Simulation summary

At the PBE+D3(BJ) level, K4PbCSe (R3m) shows a computed smallest direct gap of 0.970 eV.

At the PBE level, Ba2FeNbO6 (P4/mmm) ((001) biaxial strain, ε = +0.75%) shows a DOS within ~0.2 eV of EF of 0.239 states/eV per atom, a spin polarisation near the Fermi level of -41.20 % and a maximum local spin moment of 3.530 μ_B.

At the HSE06@PBE level, CaCd2Zn3O6 (P3m1) shows a computed bandgap energy of 1.73 eV.

At the GFN1-xTB (tight binding) level, In5AlN6 (R3) ((0001) biaxial strain, ε = -1.2%) shows a volume of 16.3 Å^3/atom.

According to LDA, Si2GeSn (Pmm2) has a lowest optical phonon frequency at Γ (imaginary shown as negative) of 75.62 cm^-1.

At the r²SCAN level, ZrC (Fm-3m) (using the TaC cell parameters) shows a DOS within ~0.2 eV of EF of 0.122 states/eV per atom.

At the GW (G0W0@LDA) level, InAl2P3 (P3m1) (using the InAl2As3 cell parameters) shows a computed bandgap energy of 1.94 eV.

According to rigid-ion Morse (force field), Ca2ZrTiO6 (P4/mmm) (at p = 9 GPa) has a volume of 12.3 Å^3/atom.

At the PBEsol level, CsKCl2 (Cmcm) shows a lowest optical phonon frequency at Γ (imaginary shown as negative) of 28.19 cm^-1, an average electronic part of the relative permittivity of 2.535 and a static refractive index n(0) averaged over directions of 1.592.

According to PBE, Fe5Ag5C2 (F-43m) has a heat of formation of 0.50 eV atom⁻¹.

Experimentally, InMnO3 (P63cm) has an ordered moment of 3.25 μB (for Mn, at 1.5 K, by neutron diffraction, on a powder). According to LDA, InMnO3 (P63/mmc) (-2.4% biaxial strain in the (0001) plane, other dimensions held) (remark: not the ground state) has a DOS within ~0.2 eV of EF of 0.143 states/eV per atom, a spin polarisation near the Fermi level of -15.69 % and a maximum local spin moment of 3.549 μ_B.

According to PBEsol, Ta2Nb2Si3Ge (Pm) has a volume of 15.9 Å^3/atom.